trigonal ordered Sn<sub>0.25</sub>Ge<sub>0.75</sub> (No. 156), uniaxially strained by -1% along [11-20] / DFT (PBEsol) / computed band gap: 0.00 eV
tetragonal As4 In2 Mg1 Sn1 (No. 121), under biaxial strain of +1% in the (001) plane / DFT (PBEsol) / volume: 28.1 Å³/atom
tetragonal Ga2 Pt3 Zn1 (No. 123) / N12 / volume: 14.5 Å³/atom
marcasite-type FeSe<sub>2</sub>, at 8 GPa / DFT-LDA / volume: 14.8 Å³/atom [expt.: FeSe2 (Pnnm) at ambient pressure: volume 16.61 Å³/atom (diffraction)]
rhombohedral ordered PbSi<sub>1.5</sub>Ge<sub>2.5</sub> (No. 160) / DFT (PBEsol) / volume: 25.0 Å³/atom
rhombohedral B2 Ga3 P3 Sb2 (No. 160) / PET-OMAD-S (machine-learned potential) / lowest optical phonon at the zone centre (negative if imaginary): 34.07 cm⁻¹
orthorhombic Ag1 H1 Se1 (No. 39) / r²SCAN+rVV10 / volume: 20.0 Å³/atom
SrCO3 (R3m) / r²SCAN+D3(BJ)-ATM / hole mass (harmonic mean over directions): 1.852 m_e
trigonal Al3 Cu4 Rh1 (No. 156) / MS2 / computed band gap: 0.00 eV
tetragonal Nb1 Si8 W3 (No. 123) / HLE17 / density of states within about 0.4 eV of the Fermi level: 0.207 states/eV per atom
monoclinic Hg1 S4 Sb2 (No. 12) / HSE06+D3(BJ) / formation energy: -0.37 eV/atom
rhombohedral Bi1 Br1 Sr2 (No. 166) / PET-OMat-S (machine-learned potential) / volume: 38.9 Å³/atom